Simulation summary

According to r²SCAN, fluorite-type BaBr2 has an average volume per atom of 38.4 Å3/atom. In the lab, BaBr2 (Pnma) shows a volume of 33.90 Å³/atom (diffraction).
According to LDA, AlZn3Pt4 (#139) has an average volume per atom of 13.8 Å3/atom.
According to LDA, CsBrCl2 (#166) has an average volume per atom of 29.1 Å3/atom.
At the LDA level, Al7InN5As3 (#6) shows an average volume per atom of 14.5 Å3/atom.
At the GGA-PBEsol level, Mo5Sc (#12) shows an average volume per atom of 15.9 Å3/atom.
According to SevenNet-l3i5+D3(BJ) (machine-learned potential), NbLiF6 (#225) has an average volume per atom of 15.4 Å3/atom.
At the AM05 level, AlVNb6 (#65) shows an average volume per atom of 16.6 Å3/atom.
According to GGA-PBEsol, Sr4O3 (#215) has an average volume per atom of 25.7 Å3/atom.
According to PET-OMat-S (machine-learned potential), TaNbCo3Cu (R3m) (-1.5% biaxial strain in the (0001) plane) has an average volume per atom of 12.7 Å3/atom.
According to HSE06, ScAgSe2 (P3m1) has an average volume per atom of 24.0 Å3/atom.
According to r²SCAN, AlSiP (#156) (-1.5% uniaxial strain along [0001]) has an average volume per atom of 20.3 Å3/atom.
At the HSE06 level, ZrZnK2S4 (#10) shows an average volume per atom of 22.9 Å3/atom.
At the WC level, BiScO3 (R3c) shows an average volume per atom of 13.5 Å3/atom. Experiment gives BiScO3 (C2) a volume of 13.73 Å³/atom (diffraction).
According to LAK, Lu3Zr2N4 (P-3m1) has an average volume per atom of 14.8 Å3/atom.
According to vdW-DF, Pd2Nb (#139) has an average volume per atom of 16.8 Å3/atom.
According to GGA-PBEsol, CaRu2O6 (P-31m) has an average volume per atom of 12.4 Å3/atom.
At the HSE06 level, TaAsO5 (P4/nmm) shows an average volume per atom of 12.8 Å3/atom.
According to PET-OMat-S (machine-learned potential), Pb4Ge2SeTe5 (P3m1) has an average volume per atom of 32.3 Å3/atom.
At the GGA-PBEsol level, Al3Ag2La (#191) shows an average volume per atom of 19.4 Å3/atom.
At the HSE06 level, CrIn2N3 (#12) shows an average volume per atom of 11.4 Å3/atom.
According to GGA-PBEsol, NiTaSi (#216) (+2% biaxial strain in the (001) plane) has an average volume per atom of 15.0 Å3/atom.
At the LDA level, AlCoPtZr (#216) (remark: not the ground state; doubtful) shows an average volume per atom of 14.7 Å3/atom.
At the BKS (force field) level, α-cristobalite SiO2 (+1% uniaxial strain along [001]) shows an average volume per atom of 13.3 Å3/atom. When unstrained SiO2 (P41212) is measured, the volume is 14.27 Å³/atom (diffraction).
At the r²SCAN level, AgPd3 (#221) shows an average volume per atom of 15.4 Å3/atom.
At the HSE06+D3 level, SeO2 (Pmc21) shows an average volume per atom of 14.8 Å3/atom. Experimentally, SeO2 (P42/mbc) has a volume of 14.65 Å³/atom (173 K, diffraction).
According to BEEF-vdW, Heusler MgNi2Sb has an average volume per atom of 14.9 Å3/atom. When MgNi2Sb (Fm-3m) is measured, the volume is 13.84 Å³/atom (diffraction).
At the r²SCAN level, BeZnGe2N4 (I-4) shows an average volume per atom of 10.3 Å3/atom.
At the r2SCAN+D3(BJ)-ATM level, ZnCuSrBa (#160) shows an average volume per atom of 34.4 Å3/atom.
At the CAM-B3LYP level, Hg2Cd3SeTe4 (#119) shows an average volume per atom of 34.2 Å3/atom.
According to GGA-PBEsol, TiCsFrCl6 (#216) (remark: doubtful: two programs disagree under PBEsol) has an average volume per atom of 30.0 Å3/atom.
At the optB88-vdW level, SiGe2 (#44) shows an average volume per atom of 22.9 Å3/atom.
At the HSE06 level, CuLuNO (#123) shows an average volume per atom of 11.8 Å3/atom.